First-principles data

FeMoB2 [Pnma] by SG4 => density of states within about 0.4 eV of the Fermi level 0.551 states/eV per atom
Fe3Si2 [R-3m], -2.25% biaxial strain in the (0001) plane, other dimensions held by PET-OMat-S (machine-learned potential) => energy relative to the unstrained cell 20.28 meV/atom, mean in-plane stress, positive in tension -12.21 GPa
NiVBaP2 [I-4m2] by hybrid DFT (HSE06) => density of states within about 0.2 eV of the Fermi level 0.162 states/eV per atom, spin polarisation near the Fermi level 67.49 %, largest spin moment on one atom 1.619 μB
Ni3Pt2Fe2 [Cmmm], +1% uniaxial strain along [100], other dimensions held by DFT (PBEsol) => theoretical band gap 0.00 eV
hexachlorobenzene (C6Cl6), -0.5% biaxial strain in the (100) plane by HSE06+D3 => lattice constant a 8.238 Å, lattice constant b 3.922 Å, lattice constant c 16.63 Å, density 1.974 g/cm³, mean distance to the nearest neighbour 1.547 Å, shortest distance from C to its first shell of neighbours 1.397 Å
hafnium germanate [Cmmm] by DFT (PBEsol) => bulk modulus 228 GPa [measured: HfGeO4 (I41/a): bulk modulus 242 GPa]
CuCo5 [P2/m], +3% biaxial strain in the (010) plane, other dimensions held by MEAM (force field) => energy relative to the unstrained cell 22.64 meV/atom, mean in-plane stress, positive in tension 8.604 GPa
CaFeCoC2 [I-4m2] by hybrid DFT (HSE06) => energy of formation 0.31 eV per atom
PdAgSn6 [R-3] by PET-OMat-S (machine-learned potential) (remark: without LO-TO splitting) => top optical phonon 164 cm⁻¹
Ni2In-type calcium hydride [P6_3/mmc], started as P63/mmc by B3PW91 => theoretical band gap 2.05 eV
Al3Cu2Co2 [I4mm] by MS-B86bl => density of states within about 0.2 eV of the Fermi level 0.411 states/eV per atom, spin polarisation near the Fermi level 4.63 %, largest spin moment on one atom 0.657 μB
Pd4Hf3Si4 [Immm] by DFT (PBEsol) => density of states within about 0.4 eV of the Fermi level 0.333 states/eV per atom
PtCoTi6 [I4/mmm], +1% biaxial strain in the (001) plane by DFT (r2SCAN) (remark: doubtful: the average over energy may be far from the value at the Fermi level itself, and can even change the other way) => density of states within about 0.2 eV of the Fermi level 1.187 states/eV per atom
CrB-type niobium monoboride [Cmcm] by DFT (r2SCAN) => lattice constant a 3.296 Å, lattice constant b 8.743 Å, lattice constant c 3.166 Å, density 7.549 g/cm³, mean distance to the nearest neighbour 2.146 Å, shortest distance from Nb to its first shell of neighbours 2.408 Å [measured: a = 3.298, b = 8.724, c = 3.166 Å (diffraction, on the paper's own axes), density 7.5 g/cm³ (theoretical (X-ray) density)]
NiPt6VMn [Fmm2] by DFT (r2SCAN) (remark: doubtful) => energy of formation -0.45 eV per atom
strontium orthostannate [P2_1/c], +0.8% uniaxial strain along [010] by DFT (r2SCAN) => energy relative to the unstrained cell 0.370 meV/atom, uniaxial stress, positive in tension 1.029 GPa
Al3N2P [Cmc2_1] by hybrid DFT (HSE06) => theoretical band gap 3.46 eV
Fe5CoSi2 [P-4m2] by SOGGA11 => volume 11.4 Å³ per atom
PdPtFe6 [Fm-3m], +1% uniaxial strain along [001] by DFT (PBEsol) => volume 12.4 Å³ per atom
NiUP2 [P4/nmm] by DFT (PBEsol) => density 9.733 g/cm³, mean distance to the nearest neighbour 2.502 Å, lattice constant a 3.694 Å, lattice constant c 8.967 Å, mean distance from the Ni site to its 4 nearest neighbours 2.301 Å
C10H10At2N2Pd [C2/m] by mBEEF (remark: doubtful: it includes the strain energy of another functional's geometry) => energy of formation -0.12 eV per atom
VKN2 [Fd-3m] by PET-MAD-S 1.6+D3(BJ) (machine-learned potential) => energy of formation -0.95 eV per atom
Co3CuIn2 [P3m1], at 4.5 GPa by BLYP => theoretical band gap 0.00 eV
barium zirconate [I4/mcm] by DFT (PBEsol) => energy of formation -3.43 eV per atom [measured: BaZrO3 (Pm-3m): formation enthalpy -1780 kJ/mol (298 K, Barin's thermochemical tables)]